First-principles data

[r2SCAN meta-GGA] BaMn3O4 (space group I-42m, no. 121): formation energy = -2.07 eV per atom
[DFT (PBE)] Li2BeSiO4 (space group Pc): density = 2.63 g/cm³, energy above competing phases = -31 meV/atom, cohesive energy = 5.62 eV/atom [experiment: density = 2.69 g/cm³ (liberite, from X-ray cell)]
[DFT (PBE)] WBeB (space group P63/mmc, no. 194): bulk modulus = 274 GPa
[r2SCAN meta-GGA] Ra3PbO5 (space group P4/ncc, no. 130): mass that the first step gives off as O2 = 1.7 %
[DFT (PBE)] sodium fluoride (NaF) (space group I4/mcm, no. 140): net magnetic moment = 0.00 μB per atom
[r2SCAN meta-GGA] Na2FeS2 (space group Ibam, no. 72): density = 2.71 g/cm³, energy above competing phases = -4 meV/atom, cohesive energy = 3.60 eV/atom
[HSE06 hybrid DFT] SrGe2O5 (space group Pbam, no. 55): volume = 11.6 Å³ per atom
[r2SCAN meta-GGA] TlBaAcCuO5 (space group P21, no. 4): largest atomic moment = 0.50 μB, magnetisation = 0.00 T, lead of parallel spins over the best other order = -76 meV per magnetic atom
[r2SCAN meta-GGA] NaWSbO6 (space group P21): formation energy = -1.98 eV per atom
[HSE06 with spin-orbit coupling] bismuth zinc titanate (Bi2ZnTiO6) (space group P4mm, no. 99): excess of the least direct gap over the band gap by HSE06 with spin-orbit coupling = 1.01 eV, narrowing of HSE06's band gap by spin-orbit coupling = 0.20 eV
[HSE06 hybrid DFT] RbSrBi (space group Pnma, no. 62): calculated least direct gap = 1.20 eV
[r2SCAN meta-GGA] Mo3B4 (space group Immm, no. 71): formation energy = -0.43 eV per atom
[DFT (PBE)] Ca2ZnN2 (space group I4/mmm): density = 3.54 g/cm³, energy above competing phases = -129 meV/atom, cohesive energy = 3.80 eV/atom
[DFT (PBE)] C15 ScCo2, ISPIN = 1: shear modulus = 71 GPa, Young's modulus = 185 GPa
[DFT (PBE)] Li2NiW2O8 (space group P-1, no. 2): volume = 10.6 Å³ per atom [experiment: volume = 10.34 Å³/atom (diffraction)]
[r2SCAN meta-GGA] Li2RuZnP2 (space group P4/nmm, no. 129): density = 4.28 g/cm³, energy above competing phases = 48 meV/atom, cohesive energy = 3.62 eV/atom, states at Fermi level = 0.15 per eV per atom
[a learned potential, harmonic, on a structure that the potential relaxed and DFT didn't] SmTlPb2 (space group P4/mmm), element: Sm: lowest optical phonon at Γ (negative if imaginary) by a learned potential = 56 cm⁻¹, highest phonon at Γ without the LO shift by a learned potential = 118 cm⁻¹, lowest phonon among the waves that double the cell (negative if imaginary) by a learned potential = 36 cm⁻¹, most imaginary phonon (negative, or 0 if there is none) by a learned potential = 0 cm⁻¹, top of the phonon spectrum by a learned potential = 122 cm⁻¹, mean phonon frequency by a learned potential = 70 cm⁻¹
[r2SCAN+U] CdMn3O6 (space group R-3): formation energy = -1.83 eV per atom
[HSE06 hybrid DFT] NaZn(CO3)(OH) (space group Pc, no. 7): calculated least direct gap = 5.70 eV
[r2SCAN+U+rVV10] vanadium(II) oxide (VO) (space group Cmc21, no. 36): volume = 9.9 Å³ per atom [experiment: VO (Fm-3m): volume = 8.74 Å³/atom (diffraction)]
[r2SCAN+rVV10] KSc2Se6 (space group Immm, no. 71): net magnetic moment = 0.00 μB per atom
[r2SCAN meta-GGA] Tc4N3 (space group I4/mmm, no. 139): net magnetic moment = 0.00 μB per atom
[DFT (PBE)] antiperovskite Fe3RhN: density = 8.36 g/cm³, energy above competing phases = 14 meV/atom, cohesive energy = 5.21 eV/atom, states at Fermi level = 0.86 per eV per atom
[r2SCAN meta-GGA] xenotime-type scandium orthoarsenate: net magnetic moment = 0.00 μB per atom